wurtzite CdSe [P63mc] by HSE06@PBE => computed minimum direct energy gap 1.458 eV; vs experimental value: band gap 1.74 eV (α, 298 K)
AlB5N5Sb [Cm] by PET-OMat-S+D3(BJ) (machine-learned potential) (remark: without LO-TO splitting) => highest-frequency Γ mode without LO–TO splitting 1397 cm⁻¹
ordered Zr0.5Ti0.5O2 [Cm], under biaxial strain of +1% in the (001) plane by DFT (PBEsol) => computed band-gap energy 2.44 eV; vs experimental value: unstrained Zr0.5Ti0.5O2 (alloy, Pbcn): band gap 3.65 eV (diffuse reflectance at room temperature)
alumotantite (TaAlO4), [010] axis strained by +2%, remaining dimensions unchanged by DFT (PBE) => computed band-gap energy 3.28 eV
cubic TiEuO3, under biaxial strain of +2.4% in the (110) plane by SevenNet-0 (machine-learned potential) => E_strain 13.67 meV/atom, mean biaxial stress (tension positive) 7.270 GPa
RePtSe4 [P3m1] by rev-vdW-DF2 => near-Fermi-level density of states (DOS, window half-width ≈ 0.2 eV) 0.549 states/eV per atom, spin polarisation of the electronic states near the Fermi level 77.55 %, highest spin magnetic moment among all atomic sites 0.847 Bohr magnetons
Ga2NAs [P3m1], +2% uniaxial strain along [11-20] by MACE-MPA-0 (machine-learned potential) => E_strain 1.507 meV/atom, uniaxial stress (tension positive) 1.428 GPa
Au4In3Sn [Pmm2] by DFT (PBE) => lattice parameter a 3.813 Å, b-axis lattice constant 4.317 Å, c-axis length 10.74 Å, density ρ 11.75 g/cm³, mean nearest-neighbor separation 2.841 Å, distance from gold to the closest atom in its first coordination shell 2.832 Å
NaPF6 [R-3] by BLYP => computed band-gap energy 7.44 eV
Ti7TaSi8 [Pmmm] by PET-OMAD-S (machine-learned potential) => formation energy per atom -0.58 eV atom⁻¹
Al4PSbAs2 [I-4], under biaxial strain of +1.6% in the (110) plane by MACE-MPA-0 (machine-learned potential) => cell volume per atom 24.4 Å³ per atom
ordered Cd0.25Zn0.75Se [R3m] by DFT (PBE) => directionally averaged hole effective mass (harmonic mean) 0.239 m0
GeSiC2 [R3m], at 4 GPa by PET-MAD-S 1.6+D3(BJ) (machine-learned potential) => cell volume per atom 11.6 Å³ per atom
rock-salt TbAs, under biaxial strain of -1.5% in the (001) plane by SCAN => net spin moment 3.00 μB/atom
α-SnSe [Pnma], [001]–[100] shear strain: +3.6% by rVV10 => wavenumber of the lowest-lying optical phonon at the Brillouin zone centre (negative if imaginary) 23.20 cm⁻¹
δ-HAlO2 [Pmn21], pressure: 2.5 GPa by HSE06@PBE => computed band-gap energy 7.71 eV
GeZrN2 [P-6m2] by PET-OMAD-S (machine-learned potential) (remark: without LO-TO splitting) => highest-frequency Γ mode without LO–TO splitting 520 cm⁻¹
In3PAs2 [Imm2] by PET-OMAD-S (machine-learned potential) => wavenumber of the lowest-lying optical phonon at the Brillouin zone centre (negative if imaginary) 52.46 cm⁻¹
TiWCGe [R3m] by DFT (r2SCAN) => near-Fermi-level density of states (DOS, window half-width ≈ 0.2 eV) 0.565 states/eV per atom, ⟨vF⟩ 4.374 10⁵ m/s
Ti2PbSrO6 [P4/mmm], pressure: 6 GPa by DFT (r2SCAN) (remark: doubtful) => directionally averaged hole effective mass (harmonic mean) 0.861 m0
Si2CGe [R3m], [0001] axis strained by +1%, remaining dimensions unchanged by GFN1-xTB (tight binding) => near-Fermi-level density of states (DOS, window half-width ≈ 0.2 eV) 0.125 states/eV per atom, E_strain 1.384 meV/atom, uniaxial stress (tension positive) 2.554 GPa
BeCdSeTe [P3m1] by DFT (PBEsol) => formation energy per atom -0.34 eV atom⁻¹
InSbTe3, two-dimensional structure by DFT (PBE) => formation energy per atom -0.18 eV atom⁻¹
rutile (TiO2) by BLYP => K0 198 GPa; vs experimental value: bulk modulus 210.6 GPa (rutile, 298 K, Reuss value from single-crystal elastic constants)
Cd2Rh [P4/mmm] by WC => C13 82.21 GPa, C33 186.3 GPa, C44 59.96 GPa, ν_VRH 0.302, polycrystalline longitudinal sound velocity 4.399 km s⁻¹, polycrystalline transverse sound velocity 2.341 km s⁻¹
Nb3Sr2BaO9 [P4/mmm] by DFT (PBE) => formation energy per atom -2.86 eV atom⁻¹
ordered In0.125Al0.875N [P4/mmm], +3% equibiaxial strain in (001), other strain components zero by DFT (r2SCAN) => computed minimum direct energy gap 3.562 eV
SrSnNbTiO6 [F-43m], +0.75% biaxial strain in the (001) plane by DFT (PBE) => near-Fermi-level density of states (DOS, window half-width ≈ 0.2 eV) 0.274 states/eV per atom, E_strain 1.350 meV/atom, mean biaxial stress (tension positive) 2.466 GPa
Ge2Si [C2/m], under biaxial strain of +1% in the (010) plane by HSE06@PBE => computed band-gap energy 0.83 eV
SrPbHfTiO6 [I-4], -2% biaxial strain in the (100) plane by DFT (PBEsol) (remark: doubtful) => average electron effective mass 0.78 m0
As [Cmce], uniaxially strained by -1.5% along [001] by PBE+D3(BJ) => near-Fermi-level density of states (DOS, window half-width ≈ 0.2 eV) 0.092 states/eV per atom, E_strain 0.508 meV/atom, uniaxial stress (tension positive) -0.513 GPa
tetragonal NaNbO3 [P4/mbm], -0.5% biaxial strain in the (100) plane by DFT (PBEsol) => cell volume per atom 11.8 Å³ per atom; vs experimental value: unstrained NaNbO3 (Pbcm): volume 11.89 Å³/atom (diffraction)